Computed values

formula & symmetry & case & theory & remark & result & lab value \\
\hline
Au & Im-3m & - & OFR2 & - & near-Fermi-level density of states (DOS, window half-width ≈ 0.2 eV) 0.277 states/eV per atom; mean Fermi speed 14.17 10⁵ m/s; ħω_p (directional average) 9.279 eV; bulk resistivity × MFP, directional mean 8.182 10⁻¹⁶ Ω m² & Au (Fm-3m): plasma energy = 8.89 eV (Drude fit to optical data) \\
Ga5AlAs4Bi2 & P3m1 & - & PBEsol & - & incompressibility 57 GPa & - \\
As$_4$Mg$_5$Sr & P-3m1 & - & HSE06 & - & computed E$_g$^dir 1.921 eV & - \\
Ag2YGaSe4 & I-4 & - & PBEsol & - & incompressibility 55 GPa & - \\
TaPd2 & Immm & +3.6% biaxial strain in the (001) plane & r2SCAN & - & mean Fermi speed 4.985 10⁵ m/s; strain energy 43.88 meV/atom; average in-plane stress (tensile positive) 12.04 GPa & - \\
Ca2Sb2O7 & P-1 & - & PET-OMat-S (machine-learned potential) & without LO-TO splitting & maximum zone-center phonon frequency (no LO-TO splitting) 761 1/cm & - \\
HfS$_3$Se$_3$Zr$_2$ & P1 & - & rVV10 & - & lowest ω$_{opt}$(Γ) (< 0 if imaginary) 55.29 1/cm & - \\
Pt2AgGa2 & P-3m1 & on the lattice of Pt2ZnGa2 & r2SCAN & without LO-TO splitting & maximum zone-center phonon frequency (no LO-TO splitting) 223 1/cm & - \\
Hg$_5$MgS$_2$Te$_4$ & P3m1 & - & PBEsol & - & Voigt–Reuss–Hill shear modulus 13.01 GPa; aggregate Young's modulus Y (VRH) 35.52 GPa; elastic stiffness coefficient c$_{11}$ 65.79 GPa; elastic stiffness coefficient c$_{12}$ 34.46 GPa; elastic stiffness coefficient c$_{13}$ 30.45 GPa; elastic stiffness coefficient c$_{33}$ 72.97 GPa & - \\
MoSSe & Pmn21 & - & r2SCAN+rVV10 & - & volume per atom 19.8 A^3/atom & - \\
scheelite-type calcium molybdate & - & ε_[110] = +1.5%, uniaxial & HSE06 & - & volume per atom 13.2 A^3/atom & unstrained CaMoO4 (I41/a): volume = 12.99 Å³/atom (298 K, diffraction) \\
Sr4CdAg3In4 & Pm & - & PBEsol & - & incompressibility 45 GPa & - \\